Simulation summary

r2SCAN+rVV10 predicts that ScAl2Ge (space group I4/mmm) has a mean atomic volume of 17.2 Å³ per atom.
DFT-r2SCAN gives Al11O15N (space group P1) a mean atomic volume of 9.2 Å³ per atom.
DFT-r2SCAN gives KMnAs (potassium manganese arsenide) (space group P4/nmm) a mean atomic volume of 24.8 Å³ per atom.
DFT-r2SCAN gives BiPdTe (space group P213) a mean atomic volume of 25.3 Å³ per atom.
DFT-HSE06 predicts that CrTaO4 (chromium tantalum oxide) (space group Cmmm) has a mean atomic volume of 10.8 Å³ per atom.
DFT-HSE06 predicts that Sr4ZrTi3O12 (strontium zirconium titanium oxide) (space group Pmmm) has a mean atomic volume of 12.4 Å³ per atom.
DFT-r2SCAN gives Nb6FeRh intermetallic (space group Pm-3) a mean atomic volume of 16.9 Å³ per atom.
DFT-PBEsol gives Sc2Ni2In intermetallic (space group P4/mbm) a mean atomic volume of 16.5 Å³ per atom.
DFT-HSE06 predicts that cubic double perovskite Sr2AlNbO6 has a mean atomic volume of 11.7 Å³ per atom.
DFT-r2SCAN predicts that LiNiCoO4 (lithium nickel cobalt oxide) (space group Imma) has a mean atomic volume of 9.0 Å³ per atom.
r2SCANh gives Be8Cd8Ge16SbP31 (space group P1) a mean atomic volume of 20.0 Å³ per atom.
r2SCAN+rVV10 predicts that Ga3AsS3 (space group Cm) has a mean atomic volume of 22.1 Å³ per atom.
DFT-r2SCAN gives HfTaAlC (space group P-6m2) a mean atomic volume of 15.2 Å³ per atom.
DFT-r2SCAN predicts that WRu5 (space group P-62m) has a mean atomic volume of 13.9 Å³ per atom.
DFT-r2SCAN predicts that MgSc5N6 (magnesium scandium nitride) (space group C2/m) has a mean atomic volume of 11.3 Å³ per atom.
r2SCAN+rVV10 gives Cd11Zn4IrTe16 (cadmium zinc iridium telluride) (space group I-42m) a mean atomic volume of 32.4 Å³ per atom.
r2SCAN+rVV10 predicts that NiSi32 (nickel silicide) (space group I-43m) (spin-unpolarized) has a mean atomic volume of 19.5 Å³ per atom.
DFT-r2SCAN predicts that Nb16CoRu8B16 (niobium cobalt ruthenium boride) (space group P1) (spin-unpolarized) has a mean atomic volume of 11.9 Å³ per atom.
HSEsol gives BaCa7Sn4Se16 (barium calcium tin selenide) (space group C2/m) a mean atomic volume of 29.0 Å³ per atom.
DFT-r2SCAN gives Cu2ZnGeTe3S (space group Cm) a mean atomic volume of 24.8 Å³ per atom.
DFT-PBEsol predicts that NaCl-type ScSe has a mean atomic volume of 19.6 Å³ per atom. Measurements on ScSe (Fm-3m) find a volume of 20.09 Å³/atom (diffraction).
r2SCAN+rVV10 gives U8AlSb8Te7 (space group I4mm) a mean atomic volume of 28.9 Å³ per atom.
DFT-PBEsol gives Fe5Pd7 intermetallic (space group P4/mmm) a mean atomic volume of 13.5 Å³ per atom.
DFT-r2SCAN gives TiMnPt2 intermetallic (space group I4/mmm) a mean atomic volume of 15.0 Å³ per atom.
r2SCAN+rVV10 predicts that InSbS4 (space group I-4) has a mean atomic volume of 27.2 Å³ per atom.
DFT-r2SCAN gives BaMg6Zn4 (space group P-6m2) a mean atomic volume of 21.8 Å³ per atom.
DFT-r2SCAN gives Ca3PtBi2 intermetallic (space group Pnma) a mean atomic volume of 29.1 Å³ per atom.
DFT-r2SCAN gives Sc3Ni intermetallic (space group Pnma) a mean atomic volume of 20.5 Å³ per atom.
r2SCAN+rVV10 predicts that P4O7S (space group P-1) has a mean atomic volume of 15.0 Å³ per atom.
DFT-PBEsol gives Ta5B6 (tantalum boride) (space group Cmmm) a mean atomic volume of 10.5 Å³ per atom. As measured, it has a volume of 10.61 Å³/atom (diffraction).
DFT-r2SCAN predicts that Sm3Ir4Si4 (samarium iridium silicide) (space group Immm) has a mean atomic volume of 18.6 Å³ per atom.
DFT-r2SCAN gives Pt2Ge3 (platinum germanide) (space group Pnma) a mean atomic volume of 17.6 Å³ per atom.